Within HSE06@PBE, MgSe2Zn (space group R-3m, no. 166) is found to have a calculated electronic band gap of 1.09 eV. Al3O6Sc (space group R3, no. 146) (uniaxial [0001] strain of +3.6%) was studied in DFT (PBEsol), where its strain energy per atom equals 11.45 meV atom⁻¹ and its applied uniaxial stress (σ > 0 for tension) equals 11.10 GPa. FePdCo2 (space group P4/mmm) was studied in DFT (PBEsol), where its cell volume per atom equals 11.8 Å³/atom. Within DFT (PBE), Ba2O6TiZr (space group Amm2, no. 38) is found to have a largest Ti–ligand distance in the first coordination shell of 1.975 Å. Within PET-OMat-S (machine-learned potential), CdHgSe2 (space group P-4m2) (-4.5% biaxial strain in the (001) plane, other dimensions held) is found to have a strain energy per atom of 39.20 meV atom⁻¹ and an average in-plane normal stress (+ tensile, − compressive) of -5.107 GPa. Within DFT-LDA, W3MoO12 (space group P4/mmm) (at 9 GPa) is found to have a relative change in volume ΔV/V0 of -3.249 %. Experimentally, InSb (zincblende, F-43m) has a band gap of 0.18 eV (298 K). Within PBE+D4, wurtzite InSb (initial structure: wurtzite) is found to have a calculated electronic band gap of 0.00 eV. Ag2TaTi (space group P2/m, no. 10) was studied in r2SCAN+rVV10, where its density of states within about 0.2 eV of the Fermi energy equals 0.769 states/eV per atom and its Fermi velocity averaged over the Fermi surface equals 4.140 10⁵ m/s. LaO6Sc2Y (space group P4/mmm, no. 123) was studied in DFT (r2SCAN), where its lowest zone-center optical phonon frequency (negative if imaginary) equals -206.0 cm-1. Measurements on K2S (Fm-3m) find a volume of 33.65 Å³/atom (diffraction). Within PET-OMAD-S (machine-learned potential), K2S (space group Pnma, no. 62) is found to have a cell volume per atom of 29.9 Å³/atom. Within PET-OMat-S (machine-learned potential), Cu3In4 (space group I4/mmm, no. 139) is found to have a cell volume per atom of 20.0 Å³/atom. Within SevenNet-0 (machine-learned potential), Al2BGaN4 (space group P3m1, no. 156) (remark: without LO-TO splitting) is found to have a highest Γ-point phonon frequency of 1098 cm-1.